Calculated properties

Compound; Symmetry; Case; Method; Remark; E_vac − E_CBM [eV]; measured
PbSiC2(11-20) slab; No. 156; thickness t = 6.8 Å; PBE; -; 4.48; -
IrSbTe(100) slab; No. 29; thickness t = 12.8 Å; r²SCAN; -; 4.61; -
FeC2N2Te2; No. 12; sheet, 1L nanosheet; rev-vdW-DF2; -; 3.66; -
β-Ge3N4(0001) slab; -; thickness t = 7.7 Å; r²SCAN; -; 4.97; -
CdZn2Se3(10-10) slab; No. 186; thickness t = 3.5 Å; HSE06@PBE; -; 3.30; -
InGaNAs(11-20) slab; No. 160; thickness t = 7.4 Å; r²SCAN; -; 4.51; -
α-quartz GeO2(0001) slab; No. 152; thickness t = 5.7 Å; PBE+D3(BJ); -; 5.67; -
Bi3SbSeTe5; -; neutral Te vacancy (VTe) (site 5 of 5) in a sheet, periodic cell with 20 atoms; HSE06@PBE; doubtful; 4.38; -
Ga2SeS; No. 160; sheet, layer count 3; PBE; doubtful; 3.49; -
Zn2SeTe(11-20) slab; No. 156; thickness t = 8.3 Å; LDA; -; 3.58; -
MgPbSSe(11-20) slab; No. 160; thickness t = 6.1 Å; HSE06@PBE; -; 3.60; -
Ga2AlP2As(010) slab; No. 8; thickness t = 7.8 Å; PBE; -; 4.19; -
Si2CGe(110) slab; No. 122; thickness t = 3.5 Å; HSE03; -; 4.10; -
SnGeS2(010) slab; No. 8; thickness t = 3.9 Å; PBEsol; -; 3.74; -
Sn3SSeTe(11-20) slab; No. 156; thickness t = 6.4 Å; PBEsol; -; 4.13; -
Mo2Te3S; Cm; sheet, 1 layer; rVV10; doubtful; 3.83; -
AgAlO2; Pna21; (010) surface, 3.4 Å film; RPBE; -; 4.34; -
Ta2O5(010) slab; No. 65; thickness t = 6.5 Å; PBEsol; -; 3.72; Ta2O5 (phase not stated): electron affinity = 3.3 eV
V2O5; -; (010) film, about 12 Å thick, with Se for the outermost O; r2SCAN+rVV10; -; 5.47; -
reidite (ZrSiO4); -; (001) surface, thickness t = 5.3 Å; HSE06@PBE; -; 2.50; -
cotunnite-type CaH2(010) slab; No. 62; thickness t = 8.8 Å; PBEsol; -; 1.25; -
chalcopyrite CuGaTe2; I-42d; (110) surface, 8.6 Å film; r²SCAN; -; 3.87; -
ScInN2(110) slab; No. 123; thickness t = 9.1 Å; HSE06; -; 3.30; -
wurtzite CdS; P63mc; (10-10) surface, 3.6 Å film; PBE; -; 3.66; CdS (P63mc): electron affinity = 4.5 eV (n-type)
Be2BiI(11-20) slab; No. 156; thickness t = 6.2 Å; r²SCAN; doubtful: the cells may differ in a second way, such as a distortion that only some of them made, so their differences needn't come from the stated change; 3.95; -
ZnO(10-10) slab; -; thickness t = 14.0 Å; HSE06@PBE; -; 4.80; electron affinity = 4.6 eV ((10-10) face)
SrCl2(010) slab; No. 58; thickness t = 10.0 Å; PBEsol; -; 2.46; -
rhombohedral BN; -; sheet, layer count 5; LDA; doubtful; 1.81; BN (cubic, F-43m): electron affinity = -0.3 eV
SiGe(001) slab; No. 15; H-terminated 9.6 Å slab; LDA; -; 4.03; -
InS; No. 187; sheet, layer count 2; r2SCAN+D3(BJ); -; 4.51; -
ScNbCo2Sb2(11-20) slab; No. 160; thickness t = 4.2 Å; PBE; -; 3.76; -
MgZr2O5(001) slab; No. 63; thickness t = 15.6 Å; PBE+rVV10L; -; 1.65; -